Simulation summary

crystal; symmetry; case; method; remark; result; measured
Ta5Ru6Cu; Immm; (001) slab, 19.7 Å thick layer; hybrid DFT (HSE06); -; work function φ 4.94 eV; -
Li8Te3S; Pm-3m; -; DFT-PBEsol; -; "harmonic average of the effective mass of holes over crystal directions 0.485 m0; Hill shear modulus 21.61 GPa; Young's modulus E in the Hill approximation 52.28 GPa; largest normal-mode wavenumber at the simulation cell's Brillouin-zone center 434.7 cm^-1; formation energy referenced to the Fm-3m phases of Li2S and Li2Te 27.15 meV atom⁻¹; Poisson's ratio (Voigt–Reuss–Hill average) 0.210"; -
GaAl6As7; I-4m2; neutral As vacancy (site 4 of 4), 28-atom cell, from the pure elements; MACE-MPA-0 (machine-learned potential); -; energy of formation 3.41 eV; -
MgY2Te4; C2/m; -; DFT-PBEsol; -; formation energy per atom -1.25 eV/atom; -
NbRhNi4; F-43m; hafnium-for-niobium substitution (Hf_{Nb}), 1 of 4 replaced; DFT-PBEsol; -; electronic density of states near the Fermi level (within about 0.4 eV) 1.232 states/eV per atom; -
RhAg8; I4/mmm; (001) slab, 4.1 Å thick layer; DFT-PBEsol; -; surface energy 1.27 J/m^2; -
Y10FeNiTe8; P4/m; -; MACE-MPA-0 (machine-learned potential); doubtful: the cell and its end members may not have kept one structure; formation energy referenced to the I4/m phases of Y5NiTe4 and Y5FeTe4 0.665 meV atom⁻¹; -
In2Al3As5; Cm; (010) surface, 8.3 Å film; DFT (r2SCAN); -; E_vac − E_VBM 5.46 eV; -
Fe5Co3B8; Pm; neutral B vacancy (site 6 of 8), 32-atom cell; r2SCAN+rVV10; -; "electronic density of states near the Fermi level (within about 0.4 eV) 0.546 states/eV per atom; spin polarization around the Fermi energy -33.30 %; net spin magnetisation per cell 17.52 Bohr magnetons; maximum local spin moment 2.183 Bohr magnetons"; -
Ba6IrO2; C2/m; (010) slab, 8.7 Å thick layer; DFT-PBEsol; -; work function φ 2.25 eV; -
WCr2; P63/mmc; -; DFT-PBEsol; -; mean atomic volume 12.7 Å³ per atom; -
In3Ga4P6As; Cm; neutral arsenic-on-gallium antisite (As_{Ga}) (site 4 of 4), 28-atom supercell, referenced to the pure elements; DFT (r2SCAN); -; energy of formation 2.65 eV; -
TiO2(B); C2/m; zirconium-for-titanium substitution (Zr_{Ti}) (6-fold site), 1 of 12 replaced; MACE-MPA-0 (machine-learned potential); -; energy of substitution -0.70 eV; -
Hf6ZnSn2; P-62m; (10-10) slab, 13.2 Å thick layer; DFT-PBEsol; -; electronic density of states near the Fermi level (within about 0.2 eV) 1.052 states/eV per atom; -
double perovskite La2NiRuO6; -; (010) slab, 5.6 Å thick layer; HISS; doubtful: the run may have ended in a false, metastable or unconverged electronic or spin state; computed bandgap 2.99 eV; -
Ag3Cu2; R-3m; -; DFT (r2SCAN); -; electronic density of states near the Fermi level (within about 0.2 eV) 0.266 states/eV per atom; -
In8Al; I4/mmm; -; HISS; doubtful; electronic density of states near the Fermi level (within about 0.2 eV) 0.363 states/eV per atom; -
Ca2N; -; slab cut parallel to the (11-20) plane, thickness of about 7 Å, with substitution of the outermost Ca by Ba; rev-vdW-DF2; doubtful: the pseudopotential, basis or grid may have caused an error; work function φ 2.10 eV; -
TaAl2C2; P63/mmc; neutral aluminum-on-tantalum antisite (Al_{Ta}), 40-atom host supercell; DFT-PBEsol; doubtful: the average over energy may be far from the value at the Fermi level itself, and can even change the other way; electronic density of states near the Fermi level (within about 0.4 eV) 0.199 states/eV per atom; -
TiAg3Zn12; P4/mmm; neutral titanium-on-zinc antisite (Ti_{Zn}) (site 5 of 5), 32-atom host supercell; DFT (r2SCAN); -; electronic density of states near the Fermi level (within about 0.4 eV) 0.373 states/eV per atom; -
SrCr2As2; I4/mmm; -; DFT-PBEsol; not the ground state; "electronic density of states near the Fermi level (within about 0.4 eV) 0.879 states/eV per atom; spin polarization around the Fermi energy 9.62 %; maximum local spin moment 1.851 Bohr magnetons"; ordered moment 1.9 μB (for Cr, give or take 0.1, at 12 K, by neutron diffraction, on a polycrystal)
SrLa4Ag5; -; (110) film, about 8 Å thick, with Zn for the outermost Ag; hybrid DFT (HSE06); -; electronic density of states near the Fermi level (within about 0.2 eV) 0.929 states/eV per atom; -
LaYGa2; P4/mmm; (110) slab, 5.1 Å thick layer; DFT-PBEsol; -; electronic density of states near the Fermi level (within about 0.2 eV) 0.822 states/eV per atom; -
Nb5W4; I4/mmm; hafnium-for-niobium substitution (Hf_{Nb}) (8-fold site), 1 of 15 replaced; AM05; doubtful: it includes the strain energy of another functional's geometry; energy of substitution 0.28 eV; -
TaNb7P8; Amm2; neutral tantalum-on-niobium antisite (Ta_{Nb}) (site 2 of 5), 32-atom supercell, referenced to the pure elements; DFT-PBEsol; -; energy of formation 0.16 eV; -
Ti4Cu3Al; P4mm; -; DFT-PBEsol; -; electronic density of states near the Fermi level (within about 0.4 eV) 0.581 states/eV per atom; -
KFeMo2O8; P-3m1; (10-10) slab, 14.8 Å thick layer; vdW-DF2; doubtful; E_vac − E_CBM 5.35 eV; -
PbSn2S3; P-3m1; -; hybrid DFT (HSE06); -; computed energy separation between the highest filled and lowest empty states 0.157 eV; -
Ca2CdSb2; Pnma; (010) slab, 9.2 Å thick layer; WC; -; E_vac − E_VBM 3.85 eV; -
SrIn6Ga2; P4/mmm; thallium-for-gallium substitution (Tl_{Ga}), 1 of 8 replaced; DFT-PBEsol; -; energy of substitution 0.42 eV; -
CoPt3; P4/mmm; -; DFT (r2SCAN); -; mean atomic volume 14.4 Å³ per atom; CoPt3 (Pm-3m): volume 14.06 Å³/atom (diffraction)
Co5Pd2; C2/m; (100) slab, 8.4 Å thick layer; DFT (LDA); -; work function φ 5.02 eV; -